First-principles data

We ran DD-r2SCANH on tetragonal BLiSe₂ (space group I-42d) and found that its calculated smallest direct gap is 3.296 eV and its median energy of the optical transitions is 7.330 eV.

When cadmium dolomite (C₂CdMgO₆) is calculated with MACE-MPA-0 (machine-learned potential), the volume is 10.7 Å³ per atom. In the lab, it shows a volume of 10.30 Å³/atom (diffraction).

When HfSn3S5Te3 (space group P3m1) is calculated with rev-vdW-DF2, the density of states within about 0.4 eV of the Fermi level is 0.322 states/eV per atom.

When orthorhombic Cu₂GeTe₄Zn (space group Aem2) is calculated with PBEsol, the energy relative to the I-4 order is 42.42 meV/atom.

When monoclinic Co₃Fe₂Ge (space group C2/m) is calculated with PET-OMat-S (machine-learned potential) (remark: without LO-TO splitting), the highest zone-center phonon frequency is 287 cm⁻¹.

We ran HISS on WCr2PtC (space group P4/mmm) (+1% biaxial strain in the (001) plane, other dimensions held) and found that its density of states within about 0.4 eV of the Fermi level is 0.310 states/eV per atom, its spin polarisation near the Fermi level is 18.06 % and its largest spin moment on one atom is 2.647 μB.

We ran HSE06 on tetragonal BiLiOSe (space group P4/nmm) and found that its density is 7.347 g/cm³, its mean distance to the nearest neighbour is 2.427 Å, its lattice constant a is 3.955 Å, its lattice constant c is 8.984 Å and its mean distance from the Li site to its 8 nearest neighbours is 2.662 Å.

When monoclinic CuS₄W (space group P2/c) is calculated with PBEsol+DMFT, the calculated band gap is 0.00 eV.

We ran PBEsol on tetragonal GeORb (space group I4/mmm) (pressure: 2 GPa) and found that its density of states within about 0.2 eV of the Fermi level is 0.186 states/eV per atom.

We ran r2SCAN on trigonal Pb₅S₃SnTe₃ (space group P3m1) (-2.4% [0001] uniaxial strain) and found that its mean electron effective mass is 0.27 electron masses.

We ran SevenNet-0 (machine-learned potential) on CeNF (space group R-3m) and found that its bulk modulus is 121 GPa.

We ran PBEsol on half-Heusler TiPtGe (space group F-43m) (-0.75% uniaxial strain along [110]) (remark: doubtful) and found that its mean electron effective mass is 0.53 electron masses.

When hexagonal B₂C₂LiNa (space group P-6m2) is calculated with PBEsol, the calculated smallest direct gap is 0.954 eV.

We ran HSE06 on hexagonal C₂MoNb (space group P-6m2) and found that its volume is 10.7 Å³ per atom.

When TiPdSi (space group Pnma) is calculated with MACE-MPA-0 (machine-learned potential), the formation energy is -0.85 eV per atom.

We ran r2SCAN on hexagonal BaCo₂Ge (space group P6₃/mmc) (pressure: 3 GPa) (remark: doubtful) and found that its orbital moment of the most magnetic element is 0.054 μB.